Task: estimate the DFT (LDA) result for L10 NiMn.
Answer: net spin moment 2.14 μB per atom

Task: estimate the DFT (PBE) result for In1 N2 Sc1 in No. 123 (uniaxially strained by +1.5% along [001], zero transverse strain) (remark: without LO-TO splitting).
Answer: highest optical phonon frequency at Γ 466 cm^-1

Task: estimate the GFN1-xTB (tight binding) result for C2 Si3 in No. 8 (uniaxially strained by -1.6% along [010]).
Answer: average volume per atom 13.0 Å3/atom

Q: What does DFT (PBEsol) give for CuAu-type copper indium selenide?
A: The a is 4.102 Å, the unit cell dimension c is 5.740 Å, the ρ is 5.783 g/cc, the average nearest-neighbor distance is 2.453 Å, the shortest In–X distance (X in the first shell) is 2.617 Å and the d_max from In to its first coordination shell is 2.617 Å.
As measured, CuInSe2 (I-42d) has a density of 5.75 g/cm³.

Q: What does DFT (LDA) give for cubic SrTiO3 in Pm-3m (started as Pmmm) (remark: doubtful: it includes the strain energy of another functional's geometry)?
A: The ΔE relative to Pm-3m is 0.04 meV/atom.

Q: What does PET-MAD-S 1.6 (machine-learned potential) give for C2 Ge2 Si3 Sn1 in No. 156 (remark: without LO-TO splitting)?
A: The highest optical phonon frequency at Γ is 806 cm^-1.

Q: What does SevenNet-0+D3(BJ) (machine-learned potential) give for Mg2CdZn2O5 in R3m?
A: The C44 is 23.93 GPa, the Poisson's ratio νH in the Hill approximation is 0.379, the longitudinal wave velocity of the polycrystalline aggregate is 5.808 km s⁻¹, the polycrystalline shear wave velocity is 2.567 km s⁻¹ and the Debye temperature from elastic constants is 367.8 K.

Q: What does DFT (PBEsol) give for Ga1 N3 Sc1 Y1 in No. 44?
A: The hole eff. mass (directional harmonic avg.) is 0.435 m₀.

Task: estimate the DFT (PBE) result for As1 Li1 Se2 in No. 12.
Answer: calculated band-gap energy 0.45 eV
Experiment gives As1 Li1 Se2 (Cc) a band gap of 1.11 eV (powder).

Q: What does DFT (PBE) give for Mg5 O7 Zn2 in No. 139 (uniaxially strained by +2.4% along [001])?
A: The average volume per atom is 9.9 Å3/atom.

Q: What does rev-vdW-DF2 give for beta-tin(II) selenide (+1.5% (010) biaxial strain)?
A: The a is 4.325 Å, the lattice constant b is 11.74 Å, the unit cell dimension c is 4.343 Å, the ρ is 5.954 g/cc, the average nearest-neighbor distance is 2.730 Å and the shortest Sn–X distance (X in the first shell) is 2.730 Å.
When unstrained SnSe (Pnma) is measured, the density is 6.18 g/cm³ (theoretical (fully dense) density).

Task: estimate the DFT (PBE) result for CsBiF6 in R-3 (+1% biaxial strain in the (0001) plane) (remark: without LO-TO splitting).
Answer: highest optical phonon frequency at Γ 510 cm^-1

Task: estimate the MACE-MPA-0 (machine-learned potential) result for Au1 Co1 Cr2 O4 in No. 12.
Answer: bulk modulus 139 GPa

Q: What does DFT (PBEsol) give for manganese(II) metasilicate (MnSiO3) in No. 148 (remark: doubtful)?
A: The CBM effective mass is 6.70 m₀.

Task: estimate the DFT (PBE) result for Co1 W7 in No. 65.
Answer: electronic DOS in a window of about ±0.2 eV centered on the Fermi energy 0.684 states/eV per atom, DOS spin polarization near EF -14.45 % and largest local spin magnetic moment μ_spin 1.400 Bohr magnetons

Q: What does WC give for Fe2CoNi in Pmmm?
A: The net spin moment is 1.73 μB per atom.